{"formula": "TiAuAl", "sg": "I4mm, no. 107", "case": "(110)-oriented surface, 8.3 Å thick layer", "xc": "EAM (force field)", "surface energy [J/m²]": 1.1}
{"formula": "Zr₇C₃N₄", "sg": "Cm, no. 8", "case": "substitutional As impurity at the N site (AsN) (site 2 of 4), 1 of 12 replaced", "xc": "WC", "density of states within about 0.4 eV of the Fermi level [states/eV per atom]": 0.262}
{"formula": "Hf₆AlAs₂", "sg": "P6̄2m, no. 189", "case": "(101̄0)-oriented surface, 18.8 Å thick layer", "xc": "HSE06", "density of states within about 0.2 eV of the Fermi level [states/eV per atom]": 0.456}
{"formula": "FeAl", "sg": "Pm3̄m, no. 221", "measured": "ordered moment = 0 μB (for Fe)", "xc": "v2-sregTM", "density of states within about 0.4 eV of the Fermi level [states/eV per atom]": 1.098, "spin polarisation near the Fermi level [%]": -68.67, "largest spin moment on one atom [μB]": 0.689}
{"formula": "PbHfO3", "sg": "P21/m", "case": "(010) surface, 10.3 Å film", "xc": "PBEsol", "electron affinity [eV]": 2.5}
{"formula": "brownmillerite-type Ca₂Al₂O₅", "case": "substitutional Cu impurity at the Ca site (CuCa), 1 of 8 replaced", "xc": "r2SCAN", "substitution energy [eV]": 6.3}
{"formula": "NaLuPo₂", "sg": "R3̄m, no. 166", "case": "(112̄0)-oriented surface, 4.4 Å thick layer", "xc": "PBEsol+D3", "ionization potential [eV]": 5.0}
{"formula": "Al6Ge5", "sg": "R-3c", "case": "Cr substituting for Al, 1 in 24", "xc": "r2SCAN", "remark": "doubtful: the moment doesn't fit the electron count, so bands are partly filled on this k-mesh", "net spin moment of the cell [μB]": 3.293, "largest spin moment on one atom [μB]": 3.502}
{"formula": "Mg3Y2Si3N8", "sg": "Pm", "case": "neutral Y interstitial, 32-atom cell", "xc": "PBE0", "calculated gap between filled and empty levels [eV]": 1.723, "net spin moment of the cell [μB]": 1, "largest spin moment on one atom [μB]": 0.095}
{"formula": "NbVCu2Ge4", "sg": "P4mm", "case": "neutral H interstitial, 32-atom cell, from the pure elements", "xc": "PET-OMAD-S (machine-learned potential)", "formation energy [eV]": 0.4}
{"formula": "ordered Cu₃Zn₀.₅Cd₀.₅Sn₂O₆", "sg": "I4mm, no. 107", "xc": "SevenNet-l3i5 (machine-learned potential)", "remark": "doubtful: it includes the strain energy of another functional's geometry", "formation energy [eV per atom]": -0.8}
{"formula": "padmaite (PdBiSe)", "case": "neutral antisite Pd on the Se sublattice (PdSe), supercell size: 24 atoms", "xc": "r2SCAN", "density of states within about 0.4 eV of the Fermi level [states/eV per atom]": 0.391}
{"formula": "Cu₂ZnSnSe₄", "sg": "I4̄2m, no. 121", "measured": "Cu2ZnSnSe4 (tetragonal, I-4): band gap = 1.0 eV", "xc": "HSEsol", "remark": "doubtful", "calculated widest gap near the Fermi level [eV]": 0.544}
{"formula": "W₂Co₃Pt₄", "sg": "C2/m, no. 12", "xc": "r2SCAN", "net magnetic moment [μB per atom]": 0.4}
{"formula": "D022 NbAl₃", "sg": "I4/mmm, no. 139", "xc": "r²SCAN+rVV10", "density of states within about 0.2 eV of the Fermi level [states/eV per atom]": 0.139}
{"formula": "IrCo", "sg": "R3̄m, no. 166", "case": "(101̄1)-oriented surface, 9.1 Å thick layer", "xc": "LDA", "remark": "doubtful: it includes the strain energy of another functional's geometry", "surface energy [J/m²]": 3.2}
{"formula": "AlVO₄", "sg": "Pnc2, no. 30", "case": "substitutional Br impurity at the O site (Br_O) (next to 2 Al and 1 V), 1 of 16 replaced", "xc": "HSE06", "substitution energy [eV]": 3.6}
{"formula": "NiAu₂Zn₂", "sg": "C2/m, no. 12", "case": "(001)-oriented surface, 5.3 Å thick layer", "xc": "r2SCAN", "surface energy [J/m²]": 0.8}
{"formula": "Nb₃SnS₆", "sg": "P6₃22, no. 182", "case": "neutral interstitial Nb (Nbᵢ), supercell size: 40 atoms", "xc": "LDA", "density of states within about 0.4 eV of the Fermi level [states/eV per atom]": 0.315}
{"formula": "Rb2OsO2F4", "sg": "C2/m", "xc": "HSE06", "calculated widest gap near the Fermi level [eV]": 3.252, "calculated gap between filled and empty levels [eV]": 3.252}
{"formula": "Ge₃Si₂C", "sg": "P3m1, no. 156", "xc": "r2SCAN", "lattice constant a [Å]": 3.688, "lattice constant c [Å]": 9.178, "density [g/cm³]": 4.395, "mean distance to the nearest neighbour [Å]": 2.196, "shortest distance between two atoms [Å]": 2.004}
{"formula": "MgPt₄PdSb", "sg": "P4/mmm, no. 123", "case": "neutral antisite Pd on the Sb sublattice (PdSb), supercell size: 28 atoms", "xc": "MVS", "density of states within about 0.4 eV of the Fermi level [states/eV per atom]": 0.618}
{"formula": "YRh2Ga2", "sg": "P4/nmm", "case": "(100) surface, 4.2 Å film", "xc": "HSE06", "remark": "doubtful: it includes the strain energy of another functional's geometry", "surface energy [J/m²]": 1.4}
{"formula": "SnS", "sg": "Amm2, no. 38", "case": "substitutional Cl impurity at the S site (ClS) (4-fold site), 1 of 12 replaced", "xc": "rVV10", "density of states within about 0.4 eV of the Fermi level [states/eV per atom]": 0.169}